Calculated properties

At the r²SCAN level, delafossite CuInO2 shows a CBM effective mass of 0.49 m₀.

According to PBEsol+D3(BJ), In4AlGaN3P3 [P3m1] has a near-Fermi-level density of states (DOS, window half-width ≈ 0.4 eV) of 0.083 states/eV per atom.

According to PET-MAD-S 1.6 (machine-learned potential), TiO2-II has a cell volume per atom of 10.2 A^3/atom. Experimentally, TiO2 (P42/mnm) has a volume of 10.41 Å³/atom (diffraction).

At the RPBE level, SnCd3Zn4O8 [Cm] shows a CBM effective mass of 0.76 m₀.

According to MACE-MPA-0 (machine-learned potential), MoAg [Cmmm] (+2.4% uniaxial strain parallel to [100]) has a cell volume per atom of 16.5 A^3/atom.

At the HSE06@PBE level, ordered Sr0.5Ca0.5HfO3 [P4/mmm] (P = 3 GPa) shows a computed smallest direct gap of 5.625 eV.

At the PBEsol level, orthorhombic PtSi [Pnma] (+2% uniaxial strain along [100], other dimensions held) shows an average nearest-neighbour interatomic distance of 2.433 angstrom, a smallest first-neighbour distance of platinum of 2.433 angstrom and a largest Pt–ligand distance in the first coordination shell of 2.927 angstrom.

According to PBEsol, LaYO3 [P3m1] (ε = +2% along [0001], all other strain components zero) has a CBM effective mass of 1.93 m₀.

According to optB88-vdW, CoIr3Si4 [Pm] (remark: doubtful: it includes the strain energy of another functional's geometry) has an E_f of -0.55 eV per atom.

At the PBE+D4 level, Sr2SeSO2 [Cc] (ε_biax = +3% in the (001) plane, all other strains zero) (remark: doubtful) shows a harmonic mean of the directional hole effective masses of 1.667 m₀.

At the PBE+SOC level, cubic SrTiO3 shows a computed smallest direct gap of 2.203 eV. Experimentally, it has a smallest direct gap of 3.75 eV (cubic perovskite).

According to r²SCAN, Bi2O2Se [I4/mmm] has a cell volume per atom of 18.6 A^3/atom. Measurements on Bi2O2Se (I4/mmm) find a volume of 18.49 Å³/atom (diffraction).

According to PET-OMAD-S (machine-learned potential), Ga2BP3 [P3m1] has a G_H of 57.49 GPa, a Young's modulus (Voigt–Reuss–Hill average) of 144.1 GPa, a second-order elastic constant C11 of 170.5 GPa, a second-order elastic constant C12 of 58.25 GPa, a second-order elastic constant C13 of 50.67 GPa and a second-order elastic constant C33 of 221.4 GPa.

At the PBEsol level, ordered Ge0.25Si0.75 [P-4m2] (ε_biax = +2% in the (100) plane, all other strains zero) shows an average nearest-neighbour interatomic distance of 2.394 angstrom, a smallest first-neighbour distance of silicon of 2.381 angstrom and a largest Si–ligand distance in the first coordination shell of 2.431 angstrom.

At the PBE level, KBiZr2O6 [C2/m] ((010)-plane biaxial strain: -0.75%) shows a unit cell dimension a of 11.81 angstrom, a unit-cell edge length b of 5.825 angstrom, a unit cell dimension c of 5.896 angstrom, a crystallographic density D_x of 4.716 g/cc, an average nearest-neighbour interatomic distance of 2.103 angstrom and a smallest first-neighbour distance of oxygen of 1.898 angstrom.

At the LDA level, ordered W0.5Mo0.5Se2 [P-6m2] ((0001)-plane biaxial strain: +0.8%) shows a harmonic mean of the directional hole effective masses of 0.832 m₀, an E_strain of 1.637 meV atom⁻¹ and an average in-plane stress (tensile positive) of 1.877 GPa.